Computed values

compound; symmetry; functional; remark; average volume per atom [Å^3/atom]; expt.
tetragonal In4As2PSb; P-42m; LAK; -; 30.9; -
cubic Heusler Mn3Ga; -; SevenNet-0 (machine-learned potential); not the ground state; 12.2; -
rhombohedral LiFe6Ge4; R-3m; PET-OMat-S (machine-learned potential); not the ground state; 12.9; volume 13.13 Å³/atom (diffraction)
rhombohedral ordered GaTe0.5Se0.5; R3m; PET-OMat-S+D3(BJ) (machine-learned potential); -; 27.0; -
beta-Si3N4; P63/m; SevenNet-0+D3(BJ) (machine-learned potential); -; 10.5; volume 10.39 Å³/atom (150 K, diffraction)
monoclinic Sn2SiGe3; Cm; PET-OMat-S (machine-learned potential); -; 27.1; -
cubic ordered ThAs0.25P0.75; Im-3m; PBEsol; -; 22.0; -
Cs2PtCl3F3; Fmm2; PBEsol; -; 25.6; -
tetragonal SrTiO3; I4/mcm; r²SCAN; -; 11.9; volume 11.84 Å³/atom (diffraction)
Ruddlesden-Popper Sr2MnO4; -; MACE-MPA-0 (machine-learned potential); not the ground state; 13.6; volume 12.80 Å³/atom (diffraction)
violarite (FeNi2S4); Fd-3m; SevenNet-l3i5 (machine-learned potential); -; 14.7; volume 15.14 Å³/atom (diffraction)
rutile VO2; -; PBEsol; -; 9.6; volume 9.77 Å³/atom (diffraction)